| formula | space group | system | method | result | experimental value |
|---|---|---|---|---|---|
| Cr3W4 | No. 12 | - | MACE-MPA-0 (machine-learned potential) | shear modulus (VRH average) 124.3 GPa; Young's modulus E in the Hill approximation 328.3 GPa | - |
| VCa2GeO6 | No. 123 | - | CHGNet 0.3.0 (machine-learned potential) | shear modulus (VRH average) 68.66 GPa; Young's modulus E in the Hill approximation 182.0 GPa; C11 258.7 GPa; C12 158.9 GPa; C13 127.8 GPa; C33 229.7 GPa | - |
| ordered GaP0.5As0.5 | No. 156 | fixed In2PAs cell | PET-OMat-S+D3(BJ) (machine-learned potential) | shear modulus (VRH average) 32.45 GPa; Young's modulus E in the Hill approximation 61.89 GPa; C11 63.77 GPa; C12 -0.59 GPa; C13 -7.13 GPa; C33 72.14 GPa | - |
| ScGaCu2O4 | No. 164 | - | DFT (PBEsol) | shear modulus (VRH average) 50.14 GPa; Young's modulus E in the Hill approximation 135.7 GPa; C11 215.6 GPa; C12 80.63 GPa; C13 108.9 GPa | - |
| Mg6S2Se3Te | P3m1 | - | PET-OMAD-S+D3(BJ) (machine-learned potential) | shear modulus (VRH average) 12.44 GPa; Young's modulus E in the Hill approximation 34.44 GPa; C11 67.44 GPa; C12 44.18 GPa; C13 37.25 GPa; C33 73.81 GPa | - |
| zinc-blende Sn0.5Ge0.5 | - | - | DFT (PBE) | shear modulus (VRH average) 29.32 GPa; Young's modulus E in the Hill approximation 72.63 GPa; C11 74.53 GPa; C12 32.16 GPa; C44 36.45 GPa | - |
| Cu2GaBS4 | I-4 | - | PET-OMAD-S (machine-learned potential) | shear modulus (VRH average) 45.68 GPa; Young's modulus E in the Hill approximation 118.8 GPa; C11 138.1 GPa; C12 79.86 GPa; C13 79.53 GPa; C33 140.5 GPa | - |
| AlGa7N2As6 | No. 146 | - | PET-OMAD-S (machine-learned potential) | shear modulus (VRH average) 46.31 GPa; Young's modulus E in the Hill approximation 115.5 GPa; C11 146.5 GPa; C12 55.82 GPa; C13 39.74 GPa; C33 126.7 GPa | - |
| InGaCu2O4 | No. 164 | - | DFT (PBEsol) | shear modulus (VRH average) 43.61 GPa; Young's modulus E in the Hill approximation 119.0 GPa; C11 188.2 GPa; C12 86.27 GPa; C13 110.7 GPa | - |
| Ga3In4As7 | No. 160 | - | PET-OMat-S (machine-learned potential) | shear modulus (VRH average) 28.04 GPa; Young's modulus E in the Hill approximation 71.17 GPa; C11 92.28 GPa; C12 32.11 GPa; C13 27.33 GPa; C33 104.5 GPa | - |
| Cs2ZrI6 | Fm-3m | - | DFT (PBE) | shear modulus (VRH average) 4.05 GPa; Young's modulus E in the Hill approximation 10.34 GPa; C11 11.44 GPa; C12 5.79 GPa; C44 5.16 GPa | - |
| MoW3Se4Te4 | No. 25 | - | PET-OMat-S+D3(BJ) (machine-learned potential) | shear modulus (VRH average) 32.69 GPa; Young's modulus E in the Hill approximation 80.99 GPa; Poisson's ratio (Hill) 0.239 | - |
| copper | No. 225 | - | PET-OMat-S (machine-learned potential) | shear modulus (VRH average) 48.79 GPa; Young's modulus E in the Hill approximation 131.6 GPa; C11 177.6 GPa; C12 128.9 GPa; C44 77.43 GPa | shear modulus = 48.3 GPa (293 K, isotropic aggregate), Young's modulus = 117 GPa (hard temper), C11 = 168.4 GPa (single crystal, 300 K), C12 = 122 GPa, C44 = 75.6 GPa (fcc, single crystal, 298 K) |
| hexagonal diamond Si | P63/mmc | - | GFN1-xTB (tight binding) | shear modulus (VRH average) 44.43 GPa; Young's modulus E in the Hill approximation 113.1 GPa; C11 149.8 GPa; C12 54.13 GPa; C13 41.82 GPa; C33 170.7 GPa | Si (Fd-3m): shear modulus = 66.2 GPa; Si (phase not stated): Young's modulus = 170 GPa (polycrystal, 298 K, polysilicon, uncertainty 10 GPa) |
| ordered InSb0.25As0.75 | No. 215 | - | PET-MAD-S 1.6+D3(BJ) (machine-learned potential) | shear modulus (VRH average) 22.47 GPa; Young's modulus E in the Hill approximation 59.14 GPa; C11 72.28 GPa; C12 44.14 GPa; C44 30.75 GPa; Poisson's ratio (Hill) 0.316 | - |
| Cu3AgPt | No. 160 | - | EAM (force field) | shear modulus (VRH average) 35.89 GPa; Young's modulus E in the Hill approximation 98.28 GPa; C11 196.7 GPa; C12 105.8 GPa; C13 80.03 GPa; C33 201.9 GPa | - |
| beta-MgCl2 | P-3m1 | - | PBEsol+D3 | shear modulus (VRH average) 15.32 GPa; Young's modulus E in the Hill approximation 38.48 GPa; C11 75.27 GPa; C12 18.73 GPa; C13 10.38 GPa | - |
| LuAl3C3 | P63/mmc | - | PET-MAD-S 1.6 (machine-learned potential) | shear modulus (VRH average) 139.9 GPa; Young's modulus E in the Hill approximation 320.0 GPa; C11 338.3 GPa; C12 67.53 GPa; C13 59.61 GPa; C33 301.1 GPa | - |
| GaAgB4C4 | No. 10 | - | PET-MAD-S 1.6 (machine-learned potential) | shear modulus (VRH average) 72.79 GPa; Young's modulus E in the Hill approximation 181.6 GPa | - |
| marcasite ruthenium diphosphide | - | - | DFT (r2SCAN) | shear modulus (VRH average) 153.1 GPa; Young's modulus E in the Hill approximation 366.3 GPa; Poisson's ratio (Hill) 0.196; isotropic aggregate VP 8.083 km s⁻¹; transverse sound velocity vt of the polycrystalline aggregate 4.970 km s⁻¹ | - |
| ZrHfH2 | Pmm2 | - | PET-OMat-S (machine-learned potential) | shear modulus (VRH average) 20.99 GPa; Young's modulus E in the Hill approximation 59.41 GPa | - |
| CuNiCo2 | No. 187 | - | EAM (force field) | shear modulus (VRH average) 65.94 GPa; Young's modulus E in the Hill approximation 173.6 GPa; C11 262.8 GPa; C12 135.2 GPa; C13 85.30 GPa; C33 282.8 GPa | - |
| Co2Ti2GeSi | No. 31 | - | SevenNet-0 (machine-learned potential) | shear modulus (VRH average) 42.92 GPa; Young's modulus E in the Hill approximation 119.0 GPa; Poisson's ratio (Hill) 0.387; isotropic aggregate VP 5.981 km s⁻¹; transverse sound velocity vt of the polycrystalline aggregate 2.572 km s⁻¹; Debye characteristic temperature from elastic data 364.2 K | - |
| Zn3Cd3S5Te | No. 156 | - | Stillinger-Weber (force field) | shear modulus (VRH average) 34.31 GPa; Young's modulus E in the Hill approximation 90.69 GPa; C11 146.8 GPa; C12 64.99 GPa; C13 55.81 GPa; C33 120.8 GPa | - |